At the rev-vdW-DF2 level, a (110)-oriented surface of MgGeN2 (magnesium germanium nitride) in I-42d (6.6-Å-thick slab) shows a calculated smallest direct gap of 1.859 eV. Measurements on MgGeN2 (Pna21) find a band gap of 4.28 eV (film, optical transmittance).

According to GGA-PBEsol, chalcopyrite In0.5Ga0.5Sb has a calculated band gap of 0.00 eV. Measurements on In0.5Ga0.5Sb (alloy, F-43m) find a band gap of 0.43 eV.

At the PET-OMat-S+D3(BJ) (machine-learned potential) level, MgAl2Se4 in I-42m shows a shear modulus (Hill average) of 18.19 GPa, a Young's modulus (Hill average) of 47.60 GPa, an elastic constant C11 of 60.95 GPa, an elastic constant C12 of 48.68 GPa, an elastic constant C13 of 26.67 GPa and an elastic constant C33 of 54.24 GPa.

At the r²SCAN level, Y4Ir2Pd in R-3m shows an energy of formation of -0.90 eV/atom.

At the DFT-LDA level, the (001) surface of TlHfS2Cl in P21/m (8.4 Å film) shows an electron affinity of 4.76 eV.

According to SevenNet-l3i5+D3(BJ) (machine-learned potential), a neutral S-on-Se antisite (site 1 of 2) in Cd6SSe5 in P31m (36-atom cell, from the pure elements) has a defect formation energy of -0.24 eV.

According to HISS, a neutral O vacancy (site 4 of 4) in K2TiNbO6 in P4mm (30-atom cell) has a net spin moment of the cell of 1 μB and a largest spin moment on one atom of 0.504 μB.

At the r2SCAN+rVV10 level, a (11-20)-oriented surface of HfPdNiAl in P63mc (10.4-Å-thick slab) shows a work function of 4.53 eV.

According to r²SCAN, the neutral arsenic vacancy (V(As)) (site 2 of 2) in Al7P5As2 in R3m (56-atom supercell) (remark: doubtful: the moment doesn't fit the electron count, so bands are partly filled on this k-mesh) has a net spin moment of the cell of 0.778 μB and a largest spin moment on one atom of 0.081 μB.

According to PET-OMAD-S (machine-learned potential), Ba6Sr8Ca in R-3 has a shear modulus (Hill average) of 4.60 GPa, a Young's modulus (Hill average) of 11.93 GPa, an elastic constant C11 of 18.28 GPa, an elastic constant C12 of 5.28 GPa, an elastic constant C13 of 5.63 GPa and an elastic constant C33 of 18.68 GPa.

At the r2SCAN+D3(BJ)-ATM level, a (110)-oriented surface of NbMo3 in Fm-3m (4.5-Å-thick slab) shows a calculated band gap of 0.00 eV.

At the r²SCAN level, the (100) surface of Ni4Au3 in I4/mmm (5.5 Å film) (remark: doubtful: it includes the strain energy of another functional's geometry) shows a surface energy of 1.27 J/m2.